According to r2SCAN, orthorhombic Ag2O7Te2 in Imma has a volume of 12.9 Å³ per atom.
At the r2SCAN level, xenotime YPO4 in I41/amd shows a volume of 12.0 Å³ per atom. In the lab, it shows a volume of 11.87 Å³/atom (diffraction).
At the r2SCAN+rVV10 level, orthorhombic F7MgTa in Imma shows a volume of 14.9 Å³ per atom.
According to r2SCAN, monoclinic C8Hf9Hg5 in C2/m has a volume of 15.9 Å³ per atom.